Computed values

The (11-20) surface of rhombohedral BaBiO3 (R-3) (6.2 Å film) was studied in r2SCAN+rVV10, where its ionization energy equals 5.49 eV.
A zinc-on-tantalum substitution (6-fold site) in B2 Ta3 (P4/mbm) (1 out of 18) was studied in r²SCAN, where its lattice constant a equals 6.172 Å, its lattice parameter c equals 3.295 Å, its mean distance between the dopant and its 6 nearest neighbours equals 2.489 Å and its relative variation of the volume per atom equals -0.149 %.
An oxygen-on-nitrogen substitution in C4 Co1 Hg1 N4 Se4 (P1) (1 out of 8) was studied in DD-r2SCANH, where its calculated E_LUMO − E_HOMO equals 1.483 eV, its cell spin magnetic moment equals 5 μB and its maximum site-projected spin moment equals 2.580 μB.
Within r2SCAN+SOC, a neutral zinc vacancy (next to 2 La, 1 Rh and 9 Zn) in La1 Rh1 Zn11 (P-1) (26-atom simulation cell) is found to have a DOS near E_F (about ±0.4 eV) of 0.383 states/eV per atom.
Within LDA, a (111)-oriented surface of Ca8 Rh1 (Fm-3m) (slab thickness = 19.1 Å) is found to have a vacuum work function of 2.88 eV.
Within r2SCAN+rVV10, N substituting for O in H2Cu3O2F4 (P21/c) (1 in 8) (remark: not the ground state) is found to have a cell spin magnetic moment of 11 μB and a maximum site-projected spin moment of 0.762 μB.
Mg3AuZn2 (P4/mmm) was studied in r²SCAN, where its volume equals 17.3 Å³ per atom.
Co16 Nb7 W1 (P-43m) was studied in SevenNet-l3i5 (machine-learned potential), where its elastic-constant Debye temperature T_D equals 371.7 K.
Within r²SCAN, an indium-on-magnesium substitution in Al3 Ca2 Mg1 Pt4 (P-4m2) (1 out of 4) is found to have a lattice constant a of 4.248 Å, a lattice parameter c of 10.58 Å, a mean distance between the dopant and its 8 nearest neighbours of 2.839 Å and a relative variation of the volume per atom of 1.285 %.
A neutral gallium vacancy (next to 1 As, 1 Ga and 2 P) in ordered GaP0.5As0.5 (P2_1/m) (32-atom supercell, referenced to the pure elements) was studied in HSE06 (remark: doubtful: it includes the strain energy of another functional's geometry), where its energy of formation equals 3.08 eV.
Within r2SCAN+rVV10, Br6 Pb1 Th1 (P-31c) is found to have a m_h* (harmonic average over directions) of 0.633 m_0.
Within r2SCAN-L, the (110) surface of Ti2RhS4 (C2/m) (9.7 Å film) (remark: doubtful: it includes the strain energy of another functional's geometry) is found to have an E_surf of 0.77 J/m^2.
Within r²SCAN, a neutral oxygen vacancy (3-fold site) in In2 O6 Ti1 Zn1 (R3) (40-atom supercell, referenced to the pure elements) is found to have an energy of formation of 4.83 eV.
Within HSE06, CdSbP (C2) is found to have a calculated max. energy gap near E_F of 0.786 eV and a calculated E_LUMO − E_HOMO of 0.786 eV.
A neutral indium vacancy in Cu1 In1 Te2 (R3m) (28-atom supercell, referenced to the pure elements) was studied in PBEsol, where its energy of formation equals 1.05 eV.
Within rMS-RPBEl, a two-dimensional (2D) nanosheet of S4 Sn1 W1 (Cm) (2-layer) is found to have a DOS near E_F (about ±0.2 eV) of 0.291 states/eV per atom.
Within HSEsol, Ba1 Ir1 (R-3m) is found to have a calculated E_gap of 0.00 eV.
A (100)-oriented surface of Co1 Cu3 Ti4 (I4mm) (slab thickness = 10.7 Å) was studied in LDA, where its DOS near E_F (about ±0.2 eV) equals 0.869 states/eV per atom.
Within r²SCAN, a neutral W vacancy in TaWSe4 (Pmma) (24-atom cell, from the pure elements) (remark: doubtful: it includes the strain energy of another functional's geometry) is found to have an energy of formation of 3.39 eV.
Within r²SCAN, a (11-20)-oriented surface of ordered InP0.75Sb0.25 (R3m) (slab thickness = 10.7 Å) is found to have a calculated minimum direct band gap of 1.069 eV.
A sheet of LaPtI (P-3m1) (2 layers) was studied in r2SCAN+rVV10, where its ionization energy equals 5.30 eV.
Within PBEsol, Ca1 P1 Pt3 (I4mm) is found to have a calculated E_gap of 0.00 eV. Measurements on Ca1 P1 Pt3 (antiperovskite-based tetragonal, P4/nmm) find a band gap of 0 eV (a metal, no gap).
Within PBEsol, Al4 Co1 Ni4 Ti1 (Cm) is found to have a DOS near E_F (about ±0.2 eV) of 0.488 states/eV per atom, a shear modulus (VRH average) of 82.79 GPa, a Hill-averaged Young's modulus of 215.1 GPa, a Poisson's ratio from the Hill-averaged bulk and shear moduli of 0.299, a polycrystalline longitudinal elastic wave velocity v_l of 6.787 km s⁻¹ and a v_t (polycrystal) of 3.636 km s⁻¹.
A gallium-on-niobium substitution (7-fold site) in Nb5 Se4 (I4/m) (1 out of 15) was studied in r2SCAN+D3(BJ)-ATM, where its DOS near E_F (about ±0.4 eV) equals 0.484 states/eV per atom.
Within r²SCAN, Sb3 Y5 (P6_3/mcm) is found to have a lattice constant a of 8.979 Å and a lattice parameter c of 6.338 Å. When Sb3 Y5 (P63/mcm) is measured, a = 8.889, c = 6.326 Å (powder X-ray diffraction).
A rhodium-on-bismuth substitution (6-fold site) in laitakarite (Bi4Se3) (1 out of 16) was studied in SCAN0 (remark: doubtful), where its calculated max. energy gap near E_F equals 0.726 eV and its calculated E_LUMO − E_HOMO equals 0.726 eV.
A (010)-oriented surface of Au2 Co1 La5 (Pbam) (slab thickness = 12.4 Å) was studied in vdW-DF-cx, where its vacuum work function equals 1.89 eV.
The (010) surface of SnPtO4 (Cmmm) (13.2 Å film) was studied in LDA (remark: doubtful), where its vacuum work function equals 6.44 eV.
The (11-20) surface of TiCrAlC (P-6m2) (5.8 Å film) was studied in r²SCAN, where its DOS near E_F (about ±0.2 eV) equals 0.549 states/eV per atom.
A neutral arsenic vacancy (next to 3 Al and 1 Ga) in Al3 As3 Ga1 Sb1 (P3m1) (32-atom supercell, referenced to the pure elements) was studied in r2SCAN+D4, where its energy of formation equals 4.25 eV.
Al4 Cu1 Ni2 (Cm) was studied in PBEsol (remark: doubtful: the k-mesh, or the interpolation on it, may be too coarse), where its lattice constant a equals 4.757 Å and its lattice parameter b equals 2.743 Å.
Within HSE03, a (11-20)-oriented surface of Al1 Hf2 Ni4 Zn1 (P-3m1) (slab thickness = 10.1 Å) is found to have a vacuum work function of 4.33 eV.